[mBJ] CaAl2ZrO6 [P4/mmm, tetragonal], with the lattice vectors of PbAl2ZrO6: calculated minimum direct band gap = 3.216 eV
[r²SCAN] CsCl-type PtMn (remark: not the ground state): electronic DOS in a window of about ±0.2 eV centered on the Fermi energy = 0.435 states/eV per atom, mean magnitude of the group velocity on the Fermi surface = 7.646 10⁵ m/s, spin polarisation near the Fermi level = -32.68 %, maximum local spin moment = 3.981 μ_B [expt.: PtMn (P4/mmm): ordered moment = 4.3 μB (for Mn, neutron diffraction)]
[PBE0] Sb2Se2Te [R3m, rhombohedral] (remark: doubtful: the step to a band edge, which was taken from another method's bands, may not hold here): calculated electronic band gap = 0.67 eV
[PBE] CoPdPt [I4mm, tetragonal]: magnetic moment = 0.88 μB/atom
[PBEsol] Pb5Ge2Si5 [P3m1, trigonal]: electronic DOS in a window of about ±0.4 eV centered on the Fermi energy = 0.334 states/eV per atom
[PBEsol] MnP-type PtSi, uniaxially strained by +2% along [100], zero transverse strain: electronic DOS in a window of about ±0.2 eV centered on the Fermi energy = 0.241 states/eV per atom, energy difference ΔE with respect to the unstrained lattice = 5.301 meV atom⁻¹, σ_uniaxial (tensile > 0) = 5.447 GPa
[HSE06@PBE] GeAsSe, 2D sheet, in-plane uniaxial ε = +2%, ⊥ shortest lattice translation, other dimensions kept constant: CBM depth below vacuum = 3.74 eV
[PBE] WMo3Te8 [Pmm2] (remark: doubtful: it includes the strain energy of another functional's geometry): enthalpy of formation = -0.19 eV per atom
[r²SCAN] ordered AlSe0.5S0.5 [P3m1, trigonal]: calculated electronic band gap = 1.57 eV
[HSE06@PBE] AlB5N6 [P-62m, hexagonal]: calculated minimum direct band gap = 5.263 eV
[MACE-MPA-0 (machine-learned potential)] Pt2GeSi [P21] (remark: doubtful): Hill-averaged shear modulus GH = 36.84 GPa, Hill Young's modulus EH = 102.5 GPa, Poisson's ratio from the Hill-averaged bulk and shear moduli = 0.392, longitudinal wave velocity of the polycrystalline aggregate = 4.016 km/s, transverse elastic wave velocity in the polycrystal = 1.695 km/s, θD from elastic constants = 226.9 K
[PBEsol] rhombohedral BiFeO3 [R3c, rhombohedral], biaxial ε∥ = -1.5%, (0001) plane: unit cell dimension a = 5.462 Å, c-axis lattice parameter = 13.82 Å, volumetric mass density = 8.727 g/cm3, average nearest-neighbour interatomic distance = 2.002 Å, smallest first-neighbour distance of oxygen = 1.925 Å, maximum first-shell bond length around oxygen = 2.411 Å [expt.: unstrained BiFeO3 (R3c): density = 8.31 g/cm³ (polycrystal, pycnometer); unstrained BiFeO3 (R3c): a = 5.564, c = 13.835 Å (296 K, diffraction)]
[MS2] ZnMn2O4 [Imma, orthorhombic], +1% equibiaxial strain in (001), other strain components zero: maximum local spin moment = 4.216 μ_B
[PBE] ordered Sc0.25In0.5Ga0.25N [Cmmm, orthorhombic], biaxial ε∥ = +2.4%, (001) plane: unit cell dimension a = 6.615 Å, unit cell dimension b = 13.24 Å, c-axis lattice parameter = 4.510 Å, volumetric mass density = 6.732 g/cm3, average nearest-neighbour interatomic distance = 2.228 Å, smallest first-neighbour distance of indium = 2.255 Å
[r²SCAN] PbGe5C2 [P3m1, trigonal] (remark: doubtful: it includes the strain energy of another functional's geometry): enthalpy of formation = 0.60 eV per atom
[HSE06] cubic BaF2: calculated electronic band gap = 8.54 eV [expt.: band gap = 10.5 eV]
[WC] LaMn3Si2 [P6/mmm, hexagonal], AFM, alternating (0001) planes: electronic DOS in a window of about ±0.4 eV centered on the Fermi energy = 1.034 states/eV per atom, maximum local spin moment = 1.749 μ_B
[PBE] Al4Sb3As [Amm2], +0.8% biaxial strain in the (001) plane: maximum first-shell bond length around aluminum = 2.716 Å, out-of-plane strain normal to (001) = -0.754 %
[PBEsol] CdVO3 [Cmcm, orthorhombic], Cmc21 symmetry before relaxation: mean atomic volume = 16.1 Å^3/atom [expt.: CdVO3 (Pnma): volume = 13.39 Å³/atom (diffraction)]
[GFN1-xTB (tight binding)] TiVCN [P4/mmm, tetragonal]: mean atomic volume = 8.8 Å^3/atom
[GW (G0W0@PBE)] alpha-SnSe [Pnma, orthorhombic] (remark: doubtful: the k-points may have missed a band edge, or a crossing of bands): calculated minimum direct band gap = 1.163 eV [expt.: smallest direct gap = 1.05 eV (orthorhombic layered Pmcn, 300 K, polarised white-light reflection/transmission)]
[LDA] TiWZn6 [P4/mmm, tetragonal], biaxial ε∥ = +1%, (001) plane: out-of-plane strain normal to (001) = -0.993 %
[CHGNet 0.3.0 (machine-learned potential)] CdHgZnTe3 [Imm2, orthorhombic], biaxial ε∥ = -3%, (001) plane: energy difference ΔE with respect to the unstrained lattice = 1.793 meV atom⁻¹, average of the two in-plane principal stresses (tension taken as positive) = -0.279 GPa
[LDA] Ba2RuNbO6 [P4/mmm, tetragonal], +1% [110] uniaxial strain: calculated electronic band gap = 0.00 eV